## tetragonal SrTiSb (I4/mmm, #139), cell parameters taken from SrScSb
DFT (r2SCAN) results
remark: without LO-TO splitting
highest Γ-point phonon frequency: 187 cm-1

## tetragonal ZrTi2ZnIn2 (I4/mmm, #139)
hybrid DFT (HSE06) results
remark: without LO-TO splitting
highest Γ-point phonon frequency: 259 cm-1

## monoclinic ordered Ba0.5Sr0.25Ca0.25O (P2/m, #10)
PET-MAD-S 1.6+D3(BJ) (machine-learned potential) results
remark: without LO-TO splitting
highest Γ-point phonon frequency: 446 cm-1

## monoclinic Ga5N2PAs2 (Cm, #8)
DFT (PBEsol) results
remark: without LO-TO splitting
highest Γ-point phonon frequency: 556 cm-1

## monoclinic Sn2PbGeSe2Te2 (Pm, #6), +1.6% biaxial strain parallel to (001), zero out-of-plane strain
r2SCAN+rVV10 results
remark: without LO-TO splitting
highest Γ-point phonon frequency: 193 cm-1

## orthorhombic TaAu (Cmcm, #63)
PET-OMat-S (machine-learned potential) results
remark: without LO-TO splitting
highest Γ-point phonon frequency: 174 cm-1

## tetragonal CaLu2SbN (P4/mmm, #123)
PET-MAD-S 1.6 (machine-learned potential) results
remark: without LO-TO splitting
highest Γ-point phonon frequency: 389 cm-1

## orthorhombic BaSrCdF6 (Imm2, #44)
DFT (PBEsol) results
remark: without LO-TO splitting
highest Γ-point phonon frequency: 350 cm-1

## tetragonal LaIrGa3 (I4mm, #107)
DFT (r2SCAN) results
remark: without LO-TO splitting
highest Γ-point phonon frequency: 227 cm-1

## Na2H2SSe (Pm)
DFT (r2SCAN) results
remark: without LO-TO splitting
highest Γ-point phonon frequency: 2631 cm-1

## tetragonal AgLa2 (P4/mmm, #123)
hybrid DFT (HSE06) results
remark: without LO-TO splitting
highest Γ-point phonon frequency: 97 cm-1

## LiGaTe2 (R-3m)
DFT (PBEsol) results
remark: without LO-TO splitting
highest Γ-point phonon frequency: 252 cm-1
experiment: LiGaTe2 (I-42d): highest zone-centre phonon = 340 cm⁻¹ (Raman and infrared spectra)